Simulation summary

crystal; symmetry; case; measured; method; remark; V/N [Å³/atom]
Si2N2O; Cmc21; -; volume 11.70 Å³/atom (diffraction); PET-OMat-S (machine-learned potential); -; 12.2
CSi7; Amm2, #38; -; -; PET-OMat-S (machine-learned potential); -; 17.6
ordered W0.75Mo0.25Fe2; P3m1, #156; -; -; DFT (PBE); doubtful; 12.2
Cl3P3Sb2V2; Pmm2, #25; pressurized to 1 GPa; -; DFT (PBEsol); -; 21.0
ScVPSb; P63mc; at 20 GPa; -; PET-MAD-S 1.6 (machine-learned potential); -; 16.1
TaAs; P-6m2; -; -; DFT-LDA; -; 16.7
O6ScSr2Ta; P4/mmm, #123; -; -; CHGNet 0.3.0 (machine-learned potential); -; 13.6
wurtzite MgTe; P63mc; -; volume 33.00 Å³/atom (diffraction); revPBE; -; 35.6
N2ScY; P2/m, #10; -; -; PET-MAD-S 1.6+D3(BJ) (machine-learned potential); -; 13.0
AlInO3; R32, #155; (10-10) plane strained biaxially by -3.6%; -; MACE-MPA-0+D3(BJ) (machine-learned potential); -; 10.2
Hf2Ta3N5; R-3m; -; -; DFT (PBEsol); -; 10.8
CoMnPd2; Cm, #8; -; -; MACE-MPA-0 (machine-learned potential); -; 14.3
Pd3P; Pnma; -1.6% uniaxial strain along [010]; unstrained Pd3P (Pnma): volume 14.35 Å³/atom (diffraction); PET-OMAD-S (machine-learned potential); -; 14.1
Ge4LaPt4Y; P4mm, #99; -; -; PET-MAD-S 1.6 (machine-learned potential); -; 19.0
tin; Cmcm, #63; -; Sn (I41/amd): volume 27.06 Å³/atom (298 K, diffraction); DFT (PBEsol); -; 37.7
CGaSnV; P3m1, #156; -; -; DFT (PBE); -; 17.3